tetragonal dizinc titanate was studied in DFT-r2SCAN, where its modulus of rigidity equals 66 GPa and its tensile modulus equals 175 GPa.
cubic Na2CuSbTe3 [P2_13, #198] was studied in DFT-HSE06, where its calculated minimum direct energy gap equals 1.56 eV.
The (112) face of orthorhombic Zr2Ge3 [Pmmn, #59] was studied in DFT-r2SCAN, where its E_surf equals 1.1 J/m^2.
cubic Cs2CeCuF6 [Fm-3m, #225] was studied in r2SCAN+U, where its density equals 5.12 g/cm³ and its E_hull (compound itself excluded from the hull) equals 153 meV/atom.
Within DFT-r2SCAN, orthorhombic KYZrO4 [Pbcm, #57] is found to have a ΔHf of -3.3 eV atom⁻¹.
Within DFT-r2SCAN, monoclinic Pb6Sc7Hf8N12 [C2/m, #12] is found to have a calculated E_gap of 0.0 eV.
monoclinic AcNbO4 [P2/c, #13] was studied in DFT-PBEsol, where its calculated minimum direct energy gap equals 3.61 eV.
cubic MgCu3 [Pm-3m, #221] was studied in DFT-r2SCAN, where its ΔHf equals 0.0 eV atom⁻¹.
Within DFT-r2SCAN, monoclinic GeNb6O16 [C2/c, #15] is found to have a calculated E_gap of 2.1 eV.
Within r2SCAN+rVV10, LiGaSe2 [P2/m] is found to have a density of 4.14 g/cm³, an E_hull (compound itself excluded from the hull) of 97 meV/atom and a cohesive energy (E_coh) of 3.45 eV atom⁻¹. As measured, LiGaSe2 (Pna21) has a density of 4.24 g/cm³ (single crystal, calculated from X-ray cell).
Within DFT-r2SCAN, rhombohedral LiBiSe2 [R-3m, #166] is found to have a net magnetic moment μ of 0.0 μB/atom.
Within DFT-r2SCAN, rhombohedral silicon hexaboride [R-3m, #166] is found to have a net magnetic moment μ of 0.0 μB/atom.
Within DFT-r2SCAN, the (111) surface of ScZrAgGa [F-43m] is found to have an E_surf of 1.5 J/m^2.
Within r2SCANh, orthorhombic ordered Ge0.5Si0.5O2 [C222_1, #20] is found to have a volume per atom of 14 Å³/atom.
Within DFT-r2SCAN, tetragonal Co4NbTe4 [I4/m, #87] is found to have a largest site-resolved magnetic moment of 1.91 Bohr magnetons, a magnetization of 0.00 T, an abs(P(EF)) of 0.00 % and an energy by which FM order is favored over the best competing order of -19 meV per magnetic atom.
Within HSE06 with spin-orbit coupling, monoclinic ordered AgGaTe0.5Se1.5 [C2, #5] is found to have a difference between the direct and fundamental band gaps (HSE06+SOC) of 0.00 eV and a spin–orbit lowering of the HSE06 gap Eg of 0.11 eV.
Within r2SCAN+rVV10, orthorhombic FeZr3Ru2Te3 [Imm2, #44] is found to have a density of 8.50 g/cm³, an E_hull (compound itself excluded from the hull) of 96 meV/atom and a cohesive energy (E_coh) of 5.56 eV atom⁻¹.
Within DFT-r2SCAN, the (311) surface of La2Al2O [Fd-3m] is found to have an E_surf of 1.0 J/m^2.
Within r2SCAN, against HSE06's band edges, the point defect Li(Mg) in tetragonal ordered MgSe0.5S0.5 [I-42d, #122] is found to have a depth of the impurity acceptor level above the top of the valence band of 1.42 eV and a distance of the deepest charge transition level from the closer band edge of 1.42 eV.
The (010) face of orthorhombic ErCo3Si2 [Imma, #74] (nonmagnetic calculation) was studied in DFT-r2SCAN, where its E_surf equals 2.5 J/m^2.
The (101) face of orthorhombic Ni2Pt9CuZn3Al [Pmmm, #47] was studied in RPBE, where its energy of hydrogen adsorption with the revised Perdew–Burke–Ernzerhof (RPBE) functional equals -0.51 eV, its RPBE Ead(OH) equals 0.05 eV and its difference in adsorption energy (H minus OH) calculated with the RPBE functional equals -0.56 eV.
Within r2SCAN+rVV10, tetragonal KSr2Ni5Ge5 [P4/mmm, #123] is found to have an elongation ratio of the Wulff shape of 1, a Wulff shape flatness of 6.75, a Wulff area fraction of the main facet family of 78 % and a nanoparticle formation energy (size 5 nm) of -0.335 eV atom⁻¹.
The (111) face of tetragonal Ac5AgS4 [P4/mmm, #123] was studied in r2SCAN+rVV10, where its E_surf equals 0.8 J/m^2.
The (201) surface of Hf3TaO6 [Cmm2] was studied in DFT-r2SCAN, where its E_surf equals 1.4 J/m^2.
The point defect Pb(Bi) in rhombohedral Bi4Sb3Br21 [R-3, #148] was studied in r2SCAN+rVV10, against HSE06's band edges, where its depth of the impurity acceptor level above the top of the valence band equals 0.87 eV and its distance of the deepest charge transition level from the closer band edge equals 0.87 eV.
Within r2SCAN+rVV10, rhombohedral Pt8Cu3Ag5 [R-3m, #166] is found to have a ΔHf of -0.1 eV atom⁻¹.
Within HSE06 with spin-orbit coupling where it matters, at 300 K, monoclinic AgBeAlSe3 [P2_1, #4] (carriers: holes) is found to have a hole density-of-states effective mass (HSE06) of 1.12 m0.
Within r2SCAN+U+rVV10, triclinic cupric selenate [P-1, #2] is found to have a largest site-resolved magnetic moment of 0.74 Bohr magnetons, a magnetization of 0.00 T and an energy by which FM order is favored over the best competing order of -14 meV per magnetic atom. As measured, CuSeO4 (Pnma) has an ordered moment of 0.9 μB (for Cu, give or take 0.1, at 7.2 K, by neutron diffraction, on a powder).
orthorhombic Hf2Sn [Pnma, #62] was studied in DFT-r2SCAN, where its ΔHf equals -0.4 eV atom⁻¹.
Within DFT-r2SCAN, ScFeGe [Pnma] is found to have a ΔHf of -0.6 eV atom⁻¹.
tetragonal Cu4Si5O12 [I-4, #82] was studied in DFT-HSE06, where its calculated E_gap equals 4.0 eV.
Within DFT-r2SCAN, Ti2Ta3Nb2S2 [I4/mmm] is found to have a density of 9.41 g/cm³, an E_hull (compound itself excluded from the hull) of 54 meV/atom, a cohesive energy (E_coh) of 6.46 eV atom⁻¹ and a total density of states (TDOS) at EF of 0.77 per eV per atom.